Simulation summary

crystal & space group & functional & remark & average volume per atom [Å³ per atom] & measured \\
\hline
Hf2Co6B & Fm-3m & GGA-PBEsol & - & 11 & - \\
ScAlSe3 & Cmc2_1 & HSE06+D3 & - & 24 & - \\
Fe2Mn & P-3m1 & GGA-PBEsol & - & 11 & - \\
NiAg8 & I4/mmm & r²SCAN & - & 16 & - \\
BaFeSi3 & I4mm & MACE-MPA-0 (machine-learned potential) & - & 19 & - \\
Nb6AlSi2C3 & Cmcm & GGA-PBEsol & - & 14 & - \\
Hf2TiSnTe2S6 & Pm & rev-vdW-DF2 & - & 24 & - \\
L12 CrPt3 & Pm-3m & LDA & - & 14 & volume = 14.52 Å³/atom (diffraction) \\
TiV5 & C2/m & MEAM (force field) & - & 14 & - \\
NiAg5Au2In16 & I222 & HSE & - & 22 & - \\
PtPdAuGa & P4mm & HSE & - & 15 & - \\
niobium dicarbide (NbC2) & P6_3/mmc & PET-OMAD-S (machine-learned potential) & doubtful: it relaxed to a cell whose proportions differ from the given one's by over 8% & 9 & - \\
Zn4STe3 & I-42m & Stillinger-Weber (force field) & - & 26 & - \\
K3F2Br & Immm & r²SCAN & - & 25 & - \\
Zr3SnO8 & I-42m & LDA & - & 11 & - \\
Ag3Sn & Cmcm & PET-OMat-S (machine-learned potential) & - & 20 & Ag3Sn (Pmmn): volume = 18.49 Å³/atom (diffraction) \\
CsAu2F7 & C2/c & r²SCAN & - & 19 & - \\
Mg2Hg2Zn3S7 & Cm & r²SCAN & - & 22 & - \\
ZrSe2I2 & C2/m & r2SCAN+D3(BJ) & - & 33 & - \\
TaNi5 & C2/m & r2SCAN+rVV10 & - & 11 & - \\
LaPd3RhHg & R3m & revTPSS & - & 18 & - \\
Cu2CdGeSe2S2 & Fmm2 & LDA & - & 20 & - \\
lead hafnate (PbHfO3) & C2/m & PET-MAD-S 1.6 (machine-learned potential) & - & 15 & PbHfO3 (Pbam): volume = 13.97 Å³/atom (diffraction) \\
SrPb3V2O8 & Amm2 & PET-OMat-S (machine-learned potential) & - & 14 & - \\